Simulation summary

crystal	space group	theory	volume [Å³/atom]	measured
(H3O)Li2(HSO4)(SO4)·H2O	P1, #1	r²SCAN	9	-
Ca3GaP3	Pnma	r2SCAN+rVV10	22	-
RbTiCl3	C2/m	r2SCAN+U+rVV10	27	-
BeSO4	Cc, #9	PBE	13	BeSO4 (I-4): volume = 11.59 Å³/atom (diffraction)
CsAl(CN2)2	I-42d, #122	r2SCAN+rVV10	20	-
Ti4Co5Si4	P-43m, #215	r²SCAN	13	-
AgNiF4	I-4m2, #119	r2SCAN+U	14	-
RbErZnTe3	Cmcm, #63	r²SCAN	35	-
RbGeBr3	Pna2_1, #33	r²SCAN	36	volume = 34.80 Å³/atom (diffraction)
cubic Laves phase Au2Pb	-	r²SCAN	22	volume = 20.75 Å³/atom (diffraction)
Zn3Sn7	P-1, #2	r²SCAN	29	-
Na3ScF6	P2_1/c, #14	HSE06	13	volume = 13.20 Å³/atom (diffraction)
half-Heusler ScAuSn	F-43m	r2SCAN+rVV10	22	volume = 22.04 Å³/atom (diffraction)
Sr2La2O5	Cmcm, #63	r²SCAN	17	-
monazite-type CaSO4	-	r²SCAN	12	CaSO4 (Cmcm): volume = 12.73 Å³/atom (diffraction)
MgTeO4	P2_1/c, #14	r²SCAN	11	-